Simulation summary

At the PBEsol level, neutral antisite Zr on the Ge sublattice in ZrGeSi4N8 (space group C2/m) (56 atoms/cell) shows a calculated widest DOS gap near the Fermi level EF of 1.131 eV and a calculated E_gap (HOMO-LUMO) of 1.131 eV.
According to PBE+D3, the (110) surface of LiAg2Cd (space group Fm-3m) (9.4 Å film) (remark: doubtful) has a N(E) within ~0.2 eV of EF of 0.407 states/eV per atom.
At the RPBE level, an ordered Al0.5Ga0.5P(001) slab (space group Pmmn) (film 7.2 angstroms in thickness) (remark: doubtful: it includes the strain energy of another functional's geometry) shows a surface energy per unit area of 0.28 J/m^2.
At the PBE level, Li4Ga2AlInO8 (space group C2) shows an electron effective mass m* of 0.43 m₀.
According to HSE06@PBE, Ca2Zn2S3Se (space group P3m1) has a calculated minimum direct band gap of 2.492 eV.
According to PBE, the (11-20) surface of ZnSiP2 (space group R3m) (7.6 Å film) has an EA of 4.76 eV.
At the SCAN level, ZrCoBi (space group F-43m) shows a calculated minimum direct band gap of 1.911 eV.
According to PBEsol, a neutral N vacancy defect (next to 1 Ge and 3 Mg) in MgGeN2 (space group P3m1) (relative to the pure elements, supercell of 36 atoms) has a formation energy of 1.67 eV.
At the HSE06@PBE level, a 2D sheet of 1T-HfS2 (space group P-3m1) (3-layer slab) shows an EA of 4.85 eV.
At the PBEsol level, IrO2 (space group P42/mnm) shows a lattice parameter a of 4.486 Å and a cell parameter along the c axis of 3.164 Å. Experimentally, it has a = 4.49, c = 3.14 Å (rutile).
At the PBE level, a neutral N interstitial in WN (space group P63/mmc) (32-atom cell, N-rich) (remark: doubtful: it includes the strain energy of another functional's geometry) shows a formation energy of 5.57 eV.
At the LDA level, GeSnSi2O8 (space group Immm) shows a formation energy of -2.46 eV per atom.
At the r2SCAN level, InAl3P2Sb2 (space group Pmm2) shows a volume per atom of 25.9 A^3/atom.
At the r2SCAN level, a MoRuNi(100) slab (space group C2/m) (film 9.3 angstroms in thickness) shows a vacuum work function of 4.41 eV.
At the PET-OMat-S (machine-learned potential) level, a neutral Ti-on-Ir antisite in TiIrO4 (space group I-4m2) (30-atom cell, from the pure elements) shows a formation energy of -7.71 eV.
According to HSE06@PBE, a sheet of Mo3SSe5 (space group Cm) (2 layers) has a calculated minimum direct band gap of 1.872 eV.
At the PBEsol level, monoclinic HfO2 (space group P21/c) shows a volume per atom of 11.4 A^3/atom. In experiments on it, the volume is 11.53 Å³/atom (diffraction).
At the rVV10 level, a Sb-for-Ta substitution in TaWO4 (space group P-6m2) (1 in every 4 substituted) shows a N(E) within ~0.4 eV of EF of 0.215 states/eV per atom.
According to PBEsol, the (100) surface of SrPd2As2 (space group I4/mmm) (6.5 Å film) (remark: doubtful) has a N(E) within ~0.2 eV of EF of 0.460 states/eV per atom.
At the LDA level, a 2D sheet of MoSeS (space group C2/m) (2-layer slab) shows a mh* (harmonic average over directions) of 1.081 m₀.
According to PET-OMat-S+D3(BJ) (machine-learned potential), a neutral Sb vacancy defect in a sheet of BiSbTe3 (relative to the pure elements, supercell of 20 atoms) (remark: doubtful: the cell, or its vacuum, may be too small for this result) has a formation energy of 1.59 eV.
At the revPBE level, the (100) surface of rutile WO2 (space group P42/mnm) (7.5 Å film) (remark: doubtful: it includes the strain energy of another functional's geometry) shows a surface energy per unit area of 1.46 J/m^2.
According to PBE, ordered Sc0.5In0.5N (space group R-3m) has a lattice parameter a of 3.269 Å, a cell parameter along the c axis of 31.76 Å, a density ρ of 6.367 g/cm3, a mean nearest-neighbor separation of 2.291 Å and a min. internuclear distance of 2.258 Å.
At the PBEsol level, a Br-for-S substitution (site 2 of 2) in KS (space group P-62m) (8.33% Br doping) (remark: doubtful: the moment doesn't fit the electron count, so bands are partly filled on this k-mesh) shows a total spin moment per cell of 0.794 Bohr magnetons and a largest on-site spin moment of 0.397 Bohr magnetons.
At the PBEsol0 level, neutral antisite In on the Al sublattice (site 4 of 6) in InAl6P7 (space group Cm) (42 atoms/cell) shows a calculated E_gap (HOMO-LUMO) of 2.372 eV.
According to r2SCAN, a Cu-for-Ni substitution in B20 NiSi (6.25% Cu doping) has a N(E) within ~0.4 eV of EF of 0.353 states/eV per atom.
According to PBE, a neutral N vacancy (site 5 of 6) in GaAl7N6P2 (space group P1) (32-atom cell) has an average displacement of first-nearest-neighbor atoms away from the defect site of -0.057 Å and a displacement d_max of the most displaced host atom of 0.302 Å.
At the PBE level, MnP-type PdSi (space group Pnma) shows a N(E) within ~0.4 eV of EF of 0.263 states/eV per atom.
At the LDA level, an Al-for-C substitution (site 2 of 2) in GeC3O8 (space group C2) (1 in every 6 substituted) shows a total spin moment per cell of 1 Bohr magnetons and a largest on-site spin moment of 0.302 Bohr magnetons.
According to MACE-MPA-0 (machine-learned potential), In4AsP2Sb (space group I-42m) has a formation energy of -0.18 eV per atom.
At the PBE level, an Al-for-Sn substitution in HfSnS4 (space group Imma) (1 in every 4 substituted) (remark: doubtful: it includes the strain energy of another functional's geometry) shows a substitutional energy of -0.77 eV.
At the PBE+D4 level, a substitutional Si impurity in Al (space group Fm-3m) (1 in every 27 substituted) (remark: doubtful: the k-mesh, or the interpolation on it, may be too coarse) shows a N(E) within ~0.4 eV of EF of 0.440 states/eV per atom.